First-principles data

Task: estimate the PET-MAD-S 1.6 (machine-learned potential) result for PbSi3C4 (Amm2) (remark: without LO-TO splitting).
Answer: highest-frequency Γ mode without LO–TO splitting 862 cm^-1

Task: estimate the LDA result for B₂NP (P3m1) (remark: without LO-TO splitting).
Answer: highest-frequency Γ mode without LO–TO splitting 979 cm^-1

Task: estimate the PBE result for YSc2InN4 (I4/mmm) (-3% uniaxial strain along [110]) (remark: without LO-TO splitting).
Answer: highest-frequency Γ mode without LO–TO splitting 524 cm^-1

As measured, unstrained In0.5Ga0.5P (alloy, F-43m) has a highest zone-centre phonon of 372 cm⁻¹ (infrared transmission).
Q: What does PBE give for ordered In₀.₅Ga₀.₅P (Pmn2₁) (biaxial ε∥ = -0.75%, (001) plane) (remark: without LO-TO splitting)?
A: The highest-frequency Γ mode without LO–TO splitting is 355 cm^-1.

Task: estimate the PBEsol result for K₂Ag₂SeTe (P4mm) (remark: without LO-TO splitting).
Answer: highest-frequency Γ mode without LO–TO splitting 142 cm^-1

Task: estimate the PET-OMat-S (machine-learned potential) result for LuGa₃ (Pm-3m) ([111] axis strained uniaxially by +1.5%) (remark: without LO-TO splitting).
Answer: highest-frequency Γ mode without LO–TO splitting 170 cm^-1

Q: What does SevenNet-l3i5 (machine-learned potential) give for Cs₂Nb₂I₃Br₃ (Amm2) (biaxial ε∥ = -0.5%, (001) plane) (remark: without LO-TO splitting)?
A: The highest-frequency Γ mode without LO–TO splitting is 289 cm^-1.

Q: What does PET-OMat-S+D3(BJ) (machine-learned potential) give for Ga2AlSbAs2 (P3m1) (-2% uniaxial strain along [11-20]) (remark: without LO-TO splitting)?
A: The highest-frequency Γ mode without LO–TO splitting is 366 cm^-1.